Simulation summary

crystal	space group	case	method	result	expt.
Ba2Bi	I4/mmm	-	r²SCAN+rVV10	bulk modulus 24 GPa	-
TiMn2Rh	P4/mmm	-	DFT-r2SCAN	density 7.52 g/cm³; energy above competing phases 78 meV/atom; cohesive energy 4.52 eV/atom; states at Fermi level 0.51 per eV per atom	-
sodium metaborate	R-3c	-	the RPA on the volume (on PBEsol's orbitals)	volume by the RPA 10.85 Å³ per atom	volume 11.08 Å³/atom (diffraction)
CsFeO2	Cc	-	r²SCAN+U	largest atomic moment 3.67 μB; magnetisation 0.00 T; lead of parallel spins over the best other order -345 meV per magnetic atom	CsFeO2 (Pbca): ordered moment 3.9 μB (for Fe, neutron powder diffraction)
ζ-Ta4C3	-	-	DFT-r2SCAN	volume 12.3 Å³ per atom	-
NaMn2P2	P-3m1	-	DFT-r2SCAN	density 3.36 g/cm³; energy above competing phases 59 meV/atom; cohesive energy 3.45 eV/atom; states at Fermi level 0.31 per eV per atom	-
La2PdSiO6	P1	-	DFT-r2SCAN	density 5.73 g/cm³; energy above competing phases 81 meV/atom; cohesive energy 6.29 eV/atom	-
ScNi4P2(01-18)	R-3m	ISPIN = 1	DFT-r2SCAN	surface energy 1.61 J/m²	-
Ni9Ge	P-1	-	DFT-r2SCAN	volume 10.7 Å³ per atom	-
Sr2YMnO5	Pnma	-	r²SCAN+U	net magnetic moment 0.00 μB per atom	-
Sr2RhSe3F	Pc	-	DFT-r2SCAN	density 5.38 g/cm³; energy above competing phases 66 meV/atom	-
CaAlGe3	P4/nmm	-	DFT-r2SCAN	net magnetic moment 0.00 μB per atom	-